Simulation summary

Within a Pourbaix diagram (r2SCAN, with tabulated energies of ions and oxides), La2Gd4O9 [C2/m] (pH: 7) is found to have a thermodynamic driving force for aqueous decomposition at pH 7 and a potential of 1.76 V of 0.35 eV atom⁻¹, a fraction of atoms, not counting oxygen and hydrogen, that pass into solution or the gas phase at pH 7 and a potential of 1.76 V of 100 % and a Pilling–Bedworth ratio for the O-containing solids formed at pH 7 and 1.76 V of 0.0.